{"compound": "TlNaS", "space_group": "P4/nmm, tetragonal", "method": "PBEsol", "remark": "doubtful", "hole mass (harmonic mean over directions) [m_e]": 1.915}
{"compound": "KSrRhH6", "space_group": "F-43m", "system": "+3% biaxial strain in the (110) plane, other dimensions held", "method": "r²SCAN+D3(BJ)-ATM", "static dielectric constant": 8.4}
{"compound": "In3GaSe4", "space_group": "R3m, rhombohedral", "system": "under uniaxial strain of +1.6% in the [11-20] direction", "method": "r²SCAN+D3(BJ)-ATM", "energy relative to the unstrained cell [meV/atom]": 1.422, "uniaxial stress, positive in tension [GPa]": 0.989}
{"compound": "MgSc2Ru", "space_group": "P4/mmm, tetragonal", "method": "r2SCAN", "formation energy [eV/atom]": -0.45}
{"compound": "SnSiO4", "space_group": "Cmmm, orthorhombic", "system": "+2% (010) biaxial strain", "method": "HSE06+BSE", "refractive index at 589 nm with excitons": 2.004}
{"compound": "Sr2PtH4", "space_group": "I4/mmm, tetragonal", "system": "biaxially strained by +2% in the (001) plane, cell otherwise fixed", "method": "SevenNet-l3i5 (machine-learned potential)", "remark": "without LO-TO splitting", "highest zone-center phonon frequency [cm-1]": 2083}
{"compound": "Zr3C2", "space_group": "R-3m", "method": "PBEsol+SOC", "density of states within about 0.2 eV of the Fermi level [states/eV per atom]": 0.428}
{"compound": "BaAg2ZnSn", "space_group": "Imm2, orthorhombic", "method": "PET-OMat-S (machine-learned potential)", "formation energy [eV/atom]": -0.29}
{"compound": "GaBiO4", "space_group": "Cmmm, orthorhombic", "method": "PBEsol+D3(BJ)", "formation energy [eV/atom]": -1.36}
{"compound": "SrPdO3", "space_group": "C2/m, monoclinic", "system": "+2% (010) biaxial strain", "method": "SOGGA11", "theoretical smallest direct gap [eV]": 1.707}
{"compound": "TiNbO4", "space_group": "I-4m2, tetragonal", "system": "under uniaxial strain of +2% in the [001] direction", "method": "optB88-vdW+SOC", "theoretical band gap [eV]": 0.00}
{"compound": "LiAu5Al", "space_group": "P4/mmm, tetragonal", "method": "r2SCAN", "density of states within about 0.2 eV of the Fermi level [states/eV per atom]": 0.279}
{"compound": "indium(III) nitride (InN)", "space_group": "F-43m, cubic", "system": "-0.8% (001) biaxial strain", "method": "r2SCAN", "energy relative to the unstrained cell [meV/atom]": 0.937, "mean in-plane stress, positive in tension [GPa]": -1.121}
{"compound": "YRu2Cu2C", "space_group": "P4/mmm, tetragonal", "method": "r2SCAN", "density of states within about 0.2 eV of the Fermi level [states/eV per atom]": 0.664, "Drude plasma energy (mean over directions) [eV]": 3.713, "Drude plasma energy (in the basal plane) [eV]": 3.674, "Drude plasma energy (along c) [eV]": 3.791, "resistivity times mean free path, ρλ (mean over directions) [10⁻¹⁶ Ω m²]": 12.99, "resistivity times mean free path, ρλ (in the basal plane) [10⁻¹⁶ Ω m²]": 12.49}
{"compound": "GaAl2P3", "space_group": "P3m1, trigonal", "system": "under uniaxial strain of +3% in the [0001] direction, other dimensions fixed", "method": "GFN1-xTB (tight binding)", "energy relative to the unstrained cell [meV/atom]": 7.711, "uniaxial stress, positive in tension [GPa]": 3.737}
{"compound": "KSnFI2", "space_group": "P2_1/m, monoclinic", "method": "HSE06+BSE", "refractive index at 589 nm with excitons": 2.740}
{"compound": "Cd2PbS3", "space_group": "P6_3mc, hexagonal", "method": "vdW-DF-cx", "remark": "doubtful: it includes the strain energy of another functional's geometry", "formation energy [eV/atom]": -0.59}
{"compound": "NaGaI4", "space_group": "I-4, tetragonal", "method": "GW (G0W0 from r²SCAN)", "theoretical band gap [eV]": 5.34}
{"compound": "Sr3AlO", "space_group": "Pm-3m, cubic", "method": "SevenNet-l3i5 (machine-learned potential)", "formation energy [eV/atom]": -1.17}
{"compound": "TaTiB4", "space_group": "P6/mmm, hexagonal", "method": "r2SCAN", "resistivity times mean free path, ρλ (along c) [10⁻¹⁶ Ω m²]": 8.389}
{"compound": "Ta2Zr2Ru", "space_group": "I4/mmm", "method": "PBEsol", "volume [Å³/atom]": 18.5}
{"compound": "CdZn2Te3", "space_group": "Cc, monoclinic", "system": "biaxially strained by +1.5% in the (001) plane, cell otherwise fixed", "method": "DD-RSH-CAM", "theoretical smallest direct gap [eV]": 2.062}
{"compound": "Cu3Au-type Pt3In", "system": "under uniaxial strain of +3.6% in the [001] direction", "method": "PET-OMat-S (machine-learned potential)", "volume [Å³/atom]": 16.7, "observed": "unstrained Pt3In (Pm-3m): volume 15.86 Å³/atom (diffraction)"}
{"compound": "Na2AuH5", "space_group": "I4mm", "method": "PBEsol", "elastic Debye temperature [K]": 248.8}